DFT results

With PBEsol, we obtain for monoclinic CSi7 (space group Pm) a DOS near EF (about ±0.4 eV) of 0.066 states/eV per atom.
With PBEsol, we obtain for HfTiV2O8 (space group P2) a DOS near EF (about ±0.4 eV) of 0.385 states/eV per atom, a near-EF spin polarization of 93.67 % and a max. atomic spin moment ms of 1.047 μ_B.
Calculations on monoclinic MoCr3O8 (space group P2/m) (-2.4% uniaxial strain parallel to [001]) with PBEsol yield a DOS near EF (about ±0.4 eV) of 0.357 states/eV per atom, a near-EF spin polarization of 55.70 %, a max. atomic spin moment ms of 2.301 μ_B, a strain-induced change in total energy of 2.973 meV/atom and an applied uniaxial stress (σ > 0 for tension) of -3.842 GPa.
With vdW-DF-C09, we obtain for tetragonal Ti6AgAu (space group P4/mmm) (P4/mmm ordering, 33% unlike pairs) a DOS near EF (about ±0.4 eV) of 1.563 states/eV per atom.
With PBE, we obtain for orthorhombic La2Ag3Pd3Al4 (space group Amm2) (-2.4% biaxial strain in (100), no Poisson relaxation) a DOS near EF (about ±0.4 eV) of 0.511 states/eV per atom, a strain-induced change in total energy of 15.67 meV/atom and an average in-plane stress (σxx + σyy)/2 (tensile > 0) of -5.654 GPa.
With PBE, we obtain for monoclinic HfZrTi2Mo2N6 (space group Pm) a DOS near EF (about ±0.4 eV) of 0.359 states/eV per atom.
Calculations on hexagonal Ti3C2Si (space group P6_3/mmc) ((0001) in-plane biaxial strain of -1.6%) with r2SCAN yield a DOS near EF (about ±0.4 eV) of 0.304 states/eV per atom.
Calculations on hexagonal Fe7Si4 (space group P-6m2) (constrained to the Fe7Ge4 lattice) with r2SCAN yield a DOS near EF (about ±0.4 eV) of 0.597 states/eV per atom, a near-EF spin polarization of -43.31 % and a max. atomic spin moment ms of 2.842 μ_B.
Calculations on monoclinic Ta3NbN4 (space group Cm) with r2SCAN yield a DOS near EF (about ±0.4 eV) of 0.149 states/eV per atom.
Calculations on Mg5Hg (space group P2/m) (on the lattice of Mg5Zn) with PBE yield a DOS near EF (about ±0.4 eV) of 0.319 states/eV per atom.
With LDA, we obtain for rock salt CdTe a DOS near EF (about ±0.4 eV) of 0.365 states/eV per atom and an energy difference ΔE with respect to the wurtzite phase of 113.8 meV/atom.
With PBE, we obtain for hexagonal ZrFe6Ge6 (space group P6/mmm) (antiferromagnetic order between adjacent (0001) planes) a DOS near EF (about ±0.4 eV) of 0.748 states/eV per atom, a max. atomic spin moment ms of 2.029 μ_B and a relative energy vs. the run started from ferromagnetic order of -36.88 meV per Fe atom. As measured, ZrFe6Ge6 (P6/mmm) has an ordered moment of 1.96 μB (for Fe, 2 K, powder neutron diffraction).